Crystal, Symmetry, Case, Theory, Remark, Result, experiment
B1 ZnO (110), -, d_slab = 9.1 Å, r2SCAN meta-GGA, -, ionization potential (IP) 5.26 eV, ZnO (P63mc): ionisation energy 7.47 eV
orthorhombic ordered W0.5Mo0.5Te2, Pmn21, "nanosheet, layer count 4", DFT-LDA, doubtful, work function Φ 4.71 eV, -
W4S5Se3, Cm, "sheet, 2 layers", PBE+D3(BJ), -, ⟨d_NN⟩ 2.439 angstrom; separation of the outermost nuclei along the surface normal 9.499 angstrom; avg. interlayer spacing 6.191 angstrom, -
orthorhombic ordered ZnTe0.5Se0.5, Pmc21, -, HSE06@PBE, -, calculated electronic band gap 2.02 eV, "ZnTe0.5Se0.5 (alloy, F-43m): band gap 2.12 eV"
2H delafossite CuGaO2, -, "N_O, 1 out of 16", DFT (PBEsol), doubtful, total magnetization of the cell 1 μB, -
orthorhombic In3P2As, Imm2, "V_As[0], 30-site supercell, all Δμ = 0 relative to the elemental phases", DFT (PBEsol), -, energy of formation 2.54 eV, -
NbCr3C4, C2/m, "(100) surface, 14.4 Å film", DFT (PBE), -, density of states within about 0.2 eV of the Fermi energy 0.686 states/eV per atom; spin polarization ratio near the Fermi energy 37.68 %; maximum atom-resolved spin moment 1.861 μB, -
W2MoGeSi5, Fmm2, "neutral Ge-on-W antisite, 27-atom cell, from the pure elements", DFT-LDA, -, energy of formation 4.90 eV, -
Ru, -, "(0001) film, about 8 Å thick, with Co for the outermost Ru", DFT (PBEsol), -, magnetization M 0.85 Bohr magnetons per atom, -
Co2NiAl, I4/mmm, "Pt substituting for Ni, 1 in 8", DFT (PBEsol), doubtful, total magnetization of the cell 20.76 μB, -
tetragonal AgAlTe2, I-42d, "In_Al, 1 out of 10", r2SCAN meta-GGA, -, substitutional energy 0.30 eV, -
rhombohedral CdZn2In2O6, R3m, "Ga_Zn (site 1 of 2), with 16.7% gallium", DFT (PBEsol), -, lattice parameter a 3.456 angstrom; unit-cell edge length c 43.07 angstrom; average distance from the dopant site to its 4 nearest neighbors 1.876 angstrom; ΔV_atom/V_atom -0.002 %, -
orthorhombic MgCd2Zn3O6, Pmmm, -, MACE-MPA-0 (machine-learned potential), -, largest normal-mode wavenumber at the simulation cell's Brillouin-zone center 520.4 cm-1, -
PbSnS2, -, nanosheet, DFT (PBE), doubtful, ionization potential (IP) 4.13 eV, -
ZnCd3Se2STe, Pm, -, Stillinger-Weber (force field), -, isotropic aggregate V_S 2.338 km s⁻¹; Debye temperature from elastic wave velocities 258.3 K, -
tetragonal PbSn4Se5 (100), I4/mmm, d_slab = 6.5 Å, DFT (PBE), -, ⟨d_NN⟩ 2.856 angstrom; extent of the slab's atomic coordinates along the surface normal 4.213 angstrom; minimum interatomic distance 2.699 angstrom, -
hexagonal ordered Ge1.5Si1.5N4, P-6, "Ge_i[0], 28-atom simulation cell", optB88-vdW, -, calculated largest spacing between adjacent energy levels near the Fermi level 2.711 eV; calculated energy of the lowest unoccupied state relative to the highest occupied state 0.175 eV, -
Al6Te3SeS2, -, sheet, MACE-MPA-0 (machine-learned potential), -, ΔE_f -0.56 eV/atom, -
Rh2O3(III)-type In2O3, -, "V_In[0] (site 1 of 2), O-rich limit, 40-atom supercell", r2SCAN meta-GGA, -, energy of formation 4.91 eV, -
CsKF2, P4/mmm, "(110) surface, 8.6 Å film", r²SCAN+D3(BJ), -, ionization potential (IP) 5.53 eV, -
brookite TiO2 (010), Pbca, d_slab = 9.2 Å, DFT (PBEsol), -, calculated electronic band gap 2.58 eV, "bulk TiO2 (brookite, Pbca): band gap 3.0 eV"
ilmenite KSbO3 (11-20), -, d_slab = 5.5 Å, DFT (PBE), -, EA 3.71 eV, -
monoclinic NaNiO2, -, -, DFT (PBEsol), -, mean Fermi speed 1.445 10⁵ m/s; maximum atom-resolved spin moment 0.701 μB, "ordered moment 1 μB (monoclinic Jahn-Teller distorted layered structure, powder, for Ni, neutron diffraction)"
monoclinic Na3Li3CdBr8, C2/m, "Cd_Na[0] (site 1 of 2), 30-site supercell, all Δμ = 0 relative to the elemental phases", MACE-MPA-0 (machine-learned potential), -, energy of formation 2.30 eV, -
CuPt-ordered InAs0.5Sb0.5 (11-20), -, d_slab = 6.7 Å, HSE06 hybrid DFT, -, calculated lowest direct bandgap 1.131 eV, "InAs0.5Sb0.5 (alloy, zinc blende, F-43m): band gap 0.11 eV (film, 5 K, magneto-infrared transmission)"
trigonal Ga3PAsSb, P3m1, "Te_Sb, with 11.1% tellurium", r2SCAN meta-GGA, doubtful, density of states within about 0.4 eV of the Fermi energy 0.076 states/eV per atom, -
hexagonal WSeS, P-6m2, "Se_W[0] (next to 6 Se), 24-site supercell, all Δμ = 0 relative to the elemental phases", PBE+D3(BJ), -, energy of formation 5.22 eV, -
Bi2Sb2SeTe2S3, -, sheet, revPBE+D3(BJ), doubtful: it includes the strain energy of another functional's geometry, mixing energy relative to isostructural Bi2Sb2SeTe5 and Bi2Sb2SeS5 sheets -1.370 meV atom⁻¹, -
Ti2BC, -, "thin (100)-oriented layer, slab thickness of about 9 Å, surface indexed in the ordered cell", DFT (PBEsol), -, calculated electronic band gap 0.00 eV, -
orthorhombic NbW2MoSe8, Pmm2, "Mo_W[0] (site 1 of 2), 24-atom simulation cell", PBE+D3(BJ), -, average nearest-neighbor outward relaxation at the defect site 0.000 angstrom; largest displacement magnitude among host-lattice atoms 0.028 angstrom, -
PdNi3, Pmmm, "(110) surface, 6.2 Å film", DFT-LDA, doubtful: it includes the strain energy of another functional's geometry, surface formation energy 2.44 J m-2, -
trigonal TiNbC, P3m1, -, DFT (PBEsol), -, mean atomic volume 13.2 Å³ per atom, -